Computed values

| formula | symmetry | case | experiment | theory | remark | calculated band gap [eV] |
|---|---|---|---|---|---|---|
| trigonal GaSc$_2$N$_3$ (10-10) surface | P-3m1 | d$_{slab}$ = 10.8 Å | - | rev-vdW-DF2 | - | 1.08 |
| cubic CdO (110) surface | F-43m | d$_{slab}$ = 7.2 Å | bulk CdO (phase not stated): band gap 0.84 eV (indirect) | rSCAN | - | 0.86 |
| Pb2SSe | P4/mmm | - | PbS0.5Se0.5 (alloy, Fm-3m): band gap 0.33 eV (300 K) | HSEsol | - | 0.53 |
| orthorhombic ordered AgCl$_{0.6}$Br$_{0.4}$ | Immm | - | - | HSE06@PBE | - | 2.13 |
| rhombohedral Al$_2$GaIn$_2$P$_5$ | R3m | - | - | DFT (LDA) | - | 0.99 |
| ReV$_3$S$_8$ | - | 2D form | - | DFT (r2SCAN) | - | 0.35 |
| rhombohedral Cu$_4$NaSb$_2$ (11-20) surface | R-3m | d$_{slab}$ = 4.3 Å | - | DFT (r2SCAN) | - | 0.00 |
| tetragonal ZrPbS$_2$F$_2$ | P4mm | 2D form, 1-layer | - | HSE06@PBE | - | 2.84 |
| monoclinic Cd$_2$As$_3$I (001) surface | C2/c | d$_{slab}$ = 7.8 Å | - | DFT-PBEsol | - | 0.38 |
| orthorhombic CuSr$_2$O$_3$ (001) surface | Immm | d$_{slab}$ = 12.5 Å | bulk CuSr2O3 (Immm): optical gap 1.5 eV (roughly, the absorption edge, at an unstated temperature) | DFT-PBE | - | 0.00 |
| rhombohedral Bi$_2$Te$_3$ | R-3m | 2D form, 2-layer-thick film | Bi2Te3 (rhombohedral tetradymite, R-3m): band gap 0.14 eV (film, 10 layers, 300 K, ARPES) | r2SCAN+rVV10 | - | 0.88 |
| monoclinic NbGaO$_4$ | C2/m | - | - | HSE06@PBE | - | 5.59 |
| trigonal AlGaInAs$_3$ (11-20) surface | P3m1 | d$_{slab}$ = 8.2 Å | - | HSE06@PBE | - | 1.70 |
| Si (001) surface | - | 16.3 Å film with H-terminated surfaces | bulk Si (Fd-3m): band gap 1.1 eV (bulk) | DFT-PBE | - | 0.91 |
| trigonal ordered CdS$_{0.5}$Se$_{0.5}$ | P3m1 | - | - | DFT (r2SCAN) | - | 1.14 |
| cubic AlN (110) surface | F-43m | d$_{slab}$ = 9.3 Å | bulk AlN (zincblende, F-43m): band gap 5.4 eV (indirect) | HSE06@PBE | - | 3.92 |
| monoclinic SnSSe | Cm | 2D form, 2-layer-thick film | SnSSe (alloy, P-3m1): band gap 1.59 eV (nanostructure, diffuse reflectance) | r2SCAN+D3(BJ) | - | 1.13 |
| Al2O3 | R-3 | (11-20) surface, 4.8 Å film | bulk Al2O3 (phase not stated): band gap 8.7 eV | DFT-PBEsol | - | 3.51 |
| InGaAlN3 | Cm | (010) surface, 4.9 Å film | - | DFT-PBE | - | 0.85 |
| B2 CsBr | - | - | band gap 7.3 eV | DFT-PBE | - | 4.24 |
| quartz (SiO$_2$) | P3$_2$21 | (0001)-oriented surface, d$_{slab}$ = 5.5 Å | bulk SiO2 (quartz, P3121): band gap 9.0 eV (approximate) | HSE06@PBE | - | 5.32 |
| monoclinic Ge$_2$Sb$_4$Se$_3$Te$_5$ | Cm | 2D form, 2-layer-thick film | - | DFT (LDA) | doubtful: the gap is so narrow that the bands may be crossed or inverted | 0.04 |
| monoclinic SnGeSSe | P2$_1$/m | 2D form, 1-layer | - | PBE0@PBE | - | 1.99 |
| HgSbSe3 | - | sheet | - | HSE06@PBE | - | 1.23 |